PBEsol predicts that FeB-type titanium monosilicide (+3.6% biaxial strain parallel to (001)) (remark: doubtful) has a density of states within about 0.2 eV of the Fermi energy of 0.315 states/eV per atom.

r2SCAN gives Hg5S2Se2Te (I-4m2) a cell volume per atom of 29.3 Å3/atom.

PW91 predicts that a free-standing 2D crystal of SnZnSSe (uniaxial strain εyy = -1%, y in-plane and ⊥ shortest lattice vector) (remark: doubtful) has an ionisation energy of 4.94 eV.

PBE gives 8H-carborundum (-1.5% biaxial strain parallel to (0001)) an average electron effective mass of 0.38 m_0. As measured, unstrained SiC (alpha, wurtzite, P63mc) has an electron mass of 0.6 m_e (300 K).

PET-OMat-S+D3(BJ) (machine-learned potential) predicts that Sr2PdO3 (Immm) (+2% [001] uniaxial strain, lateral dimensions fixed) has an E(ε) − E(0) of 4.485 meV atom⁻¹ and a uniaxial stress σ (positive in tension) of 4.550 GPa.

PBEsol gives Ba3In2O6 (I4/mmm) (-2.4% biaxial strain parallel to (100)) a cell volume per atom of 16.9 Å3/atom. In experiments on unstrained Ba3In2O6 (I4/mmm), the volume is 17.29 Å³/atom (diffraction).

PBE+D4 gives LuTl3 (Pm-3m) an avg. Fermi velocity vF of 6.904 10⁵ m/s.

PBEsol predicts that Ti2SiGe (C2/m) (-3.6% biaxial strain parallel to (001)) has a density of states within about 0.2 eV of the Fermi energy of 0.490 states/eV per atom, an avg. Fermi velocity vF of 3.497 10⁵ m/s, an E(ε) − E(0) of 27.02 meV atom⁻¹ and an average in-plane stress (σxx + σyy)/2 (tensile > 0) of -8.626 GPa.

PBEsol predicts that Rb2Ge2Cl3Br3 (P-4m2) has an average electron effective mass of 0.08 m_0.

LDA predicts that GeSi2 (Cm) (uniaxial strain ∥ [001]: +1.5%) has a hole conductivity effective mass (directional harmonic mean) of 0.167 m_0.

PBEsol gives HfZrSi4 (Pmma) (+1% biaxial strain parallel to (010)) a density of states within about 0.4 eV of the Fermi energy of 0.253 states/eV per atom.

r2SCAN gives ScAlGaN3 (C2/c) an average electron effective mass of 0.56 m_0.

r2SCAN predicts that Ga2AlBAs4 (Cm) has an average electron effective mass of 0.28 m_0.

BLYP+SOC predicts that a free-standing 2D crystal of GeSSe (lattice fixed to that of SnSSe) (remark: doubtful) has an ionisation energy of 6.02 eV.

PBE gives Nb3W4 (Cm) (shear strain of +1.5% between the [010] and [001] directions) an average nearest-neighbour interatomic distance of 2.759 angstrom, a smallest first-neighbour distance of niobium of 2.749 angstrom and a first-shell Nb bond distance (max.) of 3.279 angstrom.

PBE gives HfSnS4 (P-4m2) a cell volume per atom of 21.9 Å3/atom.

PBE predicts that HgMgS2 (P3m1) (uniaxial strain ∥ [0001]: +1%) (remark: without LO-TO splitting) has a maximum zone-center phonon frequency (no LO-TO splitting) of 310 cm^-1.

PBE gives wurtzite boron monophosphide ((0001) biaxial strain, ε∥ = +2%, ε⊥ = 0) a min. optical phonon freq. at Γ (imag. as negative) of 213.8 cm^-1 and a one-third of the trace of the high-frequency dielectric tensor of 9.093. Experiment gives unstrained BP (zinc-blende, F-43m) an electronic permittivity of 8.2.

PBE predicts that LaV6Sn5 (R-3m) has a cell volume per atom of 19.0 Å3/atom.

PET-MAD-S 1.6 (machine-learned potential) predicts that YInN2 (R-3m) has a min. optical phonon freq. at Γ (imag. as negative) of 118.0 cm^-1.

r2SCAN+rVV10 gives VPtSSe3 (Pm) a calculated energy band gap of 0.00 eV.

r2SCAN+D3(BJ) predicts that CdMgSn2O6 (R3) ((11-20) biaxial strain, ε∥ = +2.4%, ε⊥ = 0) has a calculated energy band gap of 1.95 eV.

PBEsol gives KGaSnO4 (P63) a min. optical phonon freq. at Γ (imag. as negative) of -94.24 cm^-1, a one-third of the trace of the high-frequency dielectric tensor of 3.157, a directionally averaged long-wavelength refractive index of 1.777 and a birefringence Δn (ne − no) of -0.034.

HSE03 gives ScIn2AlN4 (P-42m) (lattice fixed to that of ScGa2AlN4) a calculated energy band gap of 2.81 eV.